Lattice constant a, by material and method

lacunar spinel Mo4AlS8 (F-43m). Calculations give 9.778 Å with DFT-r2SCAN and 9.662 Å with DFT-PBEsol. Measurements give 9.729 Å (300 K, X-ray powder diffraction).

NdTiGe (P4/nmm). Calculations give 4.058 Å with DFT-PBEsol. Experiment gives 4.114 Å (powder X-ray diffraction).

BaTiSe3 (P63/mmc). Calculations give 7.083 Å with DFT-r2SCAN. Measurements give 7.054 Å (2H-BaNiO3 type).

KCo2Se2 (I4/mmm). Calculations give 3.81 Å with DFT-PBEsol. Experiment gives 3.841 Å (synchrotron powder diffraction) and 3.867 Å (powder, Rietveld refinement).

ullmannite-type IrBiS. Calculations give 6.185 Å with DFT-r2SCAN and 6.146 Å with DFT-HSE06. Experiment gives 6.14 Å (single crystal, single-crystal X-ray diffraction) and 6.143 Å.

B1 BaSe. Calculations give 6.635 Å with DFT-HSE06, 6.647 Å with DFT-r2SCAN, 6.636 Å with PBE0, 6.482 Å with DFT (LDA) and 6.658 Å with DFT-PBE. Measurements give 6.62 Å (rock-salt), 6.6 Å (cubic, 298 K) and 6.593 Å (NaCl type, 298 K).

Rb4CdCl6 (R-3c). Calculations give 12.62 Å with DFT-HSE06. Measurements give 12.439 Å (K4CdCl6 type) and 12.442 Å (diffraction).

RbLaS2 (R-3m). Calculations give 4.325 Å with DFT-PBE, 4.303 Å with DFT-HSE06, 4.266 Å with DFT-PBEsol and 4.317 Å with DFT-r2SCAN. Experiment gives 4.292 Å (Guinier powder diffraction) and 4.296 Å (X-ray diffraction).

spinel CdCr2Se4 (Fd-3m). Calculations give 10.8 Å with PBE0, 10.81 Å with DFT-r2SCAN, 10.68 Å with DFT-PBEsol, 10.86 Å with DFT-PBE and 10.55 Å with DFT (LDA). Experiment gives 10.755 Å (spinel), 10.721 Å (spinel) and 10.731 Å (diffraction).

Yb2InGe2 (P4/mbm). Calculations give 7.261 Å with DFT-r2SCAN. Measurements give 7.199 Å (single crystal, 120 K, single-crystal X-ray diffraction).

LiMgAuSn (F-43m). Calculations give 6.626 Å with DFT-r2SCAN and 6.6 Å with DFT-PBEsol. In the lab it is 6.465 Å (diffraction).

HoTlSe2 (R-3m). Calculations give 4.12 Å with DFT-PBEsol. Experiment gives 4.17 Å (α-NaFeO2 type).